1. ZnAl4O7 (C2/c): HSE06 calculated max. energy gap near E$_F$ 5.837 eV, calculated gap between the highest occupied and lowest unoccupied levels 5.837 eV
2. Ti$_3$Si$_5$C$_8$ (Cm, monoclinic), P-for-Si substitution (site 5 of 5), 1 in 10: TPSS calculated max. energy gap near E$_F$ 1.048 eV, calculated gap between the highest occupied and lowest unoccupied levels 0.000 eV
3. LiNbO$_2$ (P6$_3$/mmc, hexagonal), Pd-for-Nb substitution, 1 in 8: LDA+U calculated max. energy gap near E$_F$ 0.562 eV, calculated gap between the highest occupied and lowest unoccupied levels 0.000 eV
4. Na3Ag3Mn3Te5S (Cm), close pair: HSE06 (remark: not the ground state) calculated max. energy gap near E$_F$ 1.228 eV, calculated gap between the highest occupied and lowest unoccupied levels 1.228 eV, cell spin magnetic moment 30 μB, largest on-site spin moment 4.644 μB, defect pairing energy (negative when pairing is favourable) -0.239 eV
5. Zn6S5Te (R3), Se substituting for S (site 3 of 3), 1 in 20: r2SCAN calculated max. energy gap near E$_F$ 2.171 eV, calculated gap between the highest occupied and lowest unoccupied levels 2.171 eV
6. post-perovskite MgGeO$_3$ (Cmcm, orthorhombic), Ti-for-Ge substitution, 1 in 6: HISS calculated max. energy gap near E$_F$ 5.305 eV, calculated gap between the highest occupied and lowest unoccupied levels 5.305 eV [experimental value: undoped MgGeO3 (Pbca): optical gap = 5.68 eV (polycrystal, 295 K, diffuse reflectance)]
7. Co$_4$B$_6$O$_{13}$ (I-43m, cubic), F-for-O substitution (4-fold site), 1 in 26: HSE06 (remark: not the ground state) calculated max. energy gap near E$_F$ 3.582 eV, calculated gap between the highest occupied and lowest unoccupied levels 0.353 eV, cell spin magnetic moment 23 μB, largest on-site spin moment 2.642 μB
8. NaGaGeS$_4$ (I-4, tetragonal), Si-for-Ge substitution, 1 in 4: r2SCAN calculated max. energy gap near E$_F$ 3.384 eV, calculated gap between the highest occupied and lowest unoccupied levels 3.384 eV
9. MgZnSSe (Pm, monoclinic), Br-for-Se substitution (site 3 of 4), 12.5% Br: HSE06 calculated max. energy gap near E$_F$ 2.762 eV, calculated gap between the highest occupied and lowest unoccupied levels 0.000 eV
10. Ag3CuIn4Te8 (P-4): HSE06 calculated max. energy gap near E$_F$ 0.941 eV, calculated gap between the highest occupied and lowest unoccupied levels 0.941 eV
11. AuHS (Aem2, orthorhombic), neutral S-on-Au antisite defect, 48-atom cell: HSE06+D3(BJ) (remark: doubtful: the run may have ended in a false, metastable or unconverged electronic or spin state) calculated max. energy gap near E$_F$ 2.658 eV, calculated gap between the highest occupied and lowest unoccupied levels 0.000 eV, cell spin magnetic moment 0.004 μB, largest on-site spin moment 0.001 μB
12. TlGeVCl$_6$ (P312, trigonal): r2SCAN+rVV10 calculated max. energy gap near E$_F$ 1.007 eV, calculated gap between the highest occupied and lowest unoccupied levels 0.318 eV
13. Zn$_7$S$_5$SeTe (R3m, rhombohedral): r2SCAN calculated max. energy gap near E$_F$ 0.717 eV, calculated gap between the highest occupied and lowest unoccupied levels 0.717 eV
14. Cs$_4$In$_2$S$_5$ (P-1, triclinic), K-for-Cs substitution (4-fold site), 1 in 16: LC-ωPBE+SOC calculated max. energy gap near E$_F$ 8.337 eV, calculated gap between the highest occupied and lowest unoccupied levels 8.337 eV
15. InP, Na-for-In substitution, 1 in 16: r2SCAN (remark: doubtful: the moment doesn't fit the electron count, so bands are partly filled on this k-mesh) calculated max. energy gap near E$_F$ 0.948 eV, calculated gap between the highest occupied and lowest unoccupied levels 0.000 eV [experimental value: InP (F-43m): band gap = 1.3 eV (p-type)]
16. CaTi2O4-type MgAl$_2$O$_4$, Re-for-Mg substitution, 1 in 6: HSE06 calculated max. energy gap near E$_F$ 3.423 eV, calculated gap between the highest occupied and lowest unoccupied levels 2.459 eV, cell spin magnetic moment 1 μB, largest on-site spin moment 0.625 μB